DFT results

We ran DFT-PBEsol on ScCsS2 (space group P63/mmc) and found that its shear modulus (Hill average) is 30.76 GPa, its Young's modulus (Hill average) is 76.83 GPa, its elastic constant C11 is 88.03 GPa, its elastic constant C12 is 30.49 GPa and its elastic constant C13 is 28.42 GPa. When ScCoC2 (space group Amm2) is calculated with DFT-r2SCAN, the formation energy is -0.43 eV/atom. We ran DFT-PBEsol on ZrO2 (space group C2/m) (remark: without LO-TO splitting) and found that its highest zone-center phonon frequency is 759 cm-1. Experiment gives ZrO2 (monoclinic, P21/c) a highest zone-centre phonon of 757 cm⁻¹ (highest Raman-active mode, Raman spectroscopy). When MgLaCuP2 (space group P3m1) is calculated with DFT-PBEsol, the bulk modulus is 83 GPa. We ran DFT-PBEsol on L11 PtPd (space group R-3m) and found that its resistivity times mean free path, ρλ (in the basal plane) is 4.046 10⁻¹⁶ Ω m² and its resistivity times mean free path, ρλ (along c) is 4.432 10⁻¹⁶ Ω m². When Sr2SbBr (space group P4/mmm) is calculated with DFT-r2SCAN (remark: without LO-TO splitting), the highest zone-center phonon frequency is 146 cm-1. We ran SCAN on AuSiAs (space group R3m) and found that its calculated band gap is 0.99 eV. When InNb5 (space group P-62m) is calculated with DFT-r2SCAN, the formation energy is 0.19 eV/atom. We ran DFT-HSE06 on cupric oxide (space group P42/mmc) (+1.5% isotropic strain within the (100) plane) (remark: without LO-TO splitting) and found that its highest zone-center phonon frequency is 502 cm-1. As measured, unstrained CuO (monoclinic tenorite, C2/c) has a highest zone-centre phonon of 633.5 cm⁻¹ (powder, in situ Raman). We ran HSE06+D3(BJ) on silicon phosphide (space group P63/mmc) and found that its volume is 14.3 Å³/atom. Experiment gives SiP (Cmc21) a volume of 20.64 Å³/atom (293 K, diffraction). We ran DFT-r2SCAN on InZn2Ca (space group Fm-3m) (remark: doubtful) and found that its mean Fermi velocity is 10.78 10⁵ m/s. We ran DFT-r2SCAN on PdTi6As2 (space group P-62m) and found that its volume is 16.2 Å³/atom. We ran DFT (LDA) on ordered Mg0.5Cd0.5Se (space group P-4m2) (-1.5% isotropic strain within the (100) plane) and found that its volume is 26.0 Å³/atom. When GaCo2Y2 (space group Immm) is calculated with SevenNet-0 (machine-learned potential), the formation energy is -0.41 eV/atom. When CuGePSe (space group R3m) is calculated with DFT-PBEsol (remark: without LO-TO splitting), the highest zone-center phonon frequency is 376 cm-1. We ran DFT-PBEsol on zinc-blende cadmium telluride (uniaxial strain ε = +1% along [111]) and found that its energy relative to the unstrained cell is 0.538 meV/atom and its uniaxial stress, positive in tension is 0.518 GPa.